- FeMnAs in P6̄2m, no. 189: r²SCAN V/N 13.1 Å^3/atom [experiment: volume 13.38 Å³/atom (diffraction)]
- LaCsO₂ in P6₃/mmc, no. 194: HSE06 ΔHf -2.61 eV atom⁻¹
- ScMnO₃ in R3, no. 146: r²SCAN net magnetic moment μ 0.80 μ_B/atom
- KFeMo2O8 in P-3m1: r²SCAN+U mass per unit volume 3.48 g/cc, energy relative to competing phases -11 meV atom⁻¹ [experiment: KFeMo2O8 (P-3c1): density 3.36 g/cm³ (directly measured density)]
- Cs4BeSeF4 in P3m1: r²SCAN computed smallest valence-to-conduction band separation at the same k-point 3.14 eV
- lead fluoride iodide in R3̄m, no. 166: HSE06 computed band-gap energy 3.20 eV
- Ba3CrO5 in P4/mbm: r²SCAN+U net magnetic moment μ 0.00 μ_B/atom
- Mn₃Li₂Te₄ in I4̄2m, no. 121: r²SCAN+rVV10 mass per unit volume 4.46 g/cc, E_coh per atom 3.37 eV atom⁻¹
- europous sulfate in Cmcm, no. 63: r²SCAN+rVV10 ΔHf -2.40 eV atom⁻¹
- Li2Pt(OH)6 in R-3: HSE06 computed band-gap energy 4.65 eV
- MnOCl₂·2H₂O in C2/m, no. 12: r²SCAN+rVV10 V/N 11.1 Å^3/atom
- MoAlFeO₆ in Immm, no. 71: PBE maximum atomic magnetic moment μ_max 3.39 μB, μ_0M_s 0.00 T, energy of the lowest non-ferromagnetic order relative to the ferromagnetic state -21 meV per magnetic atom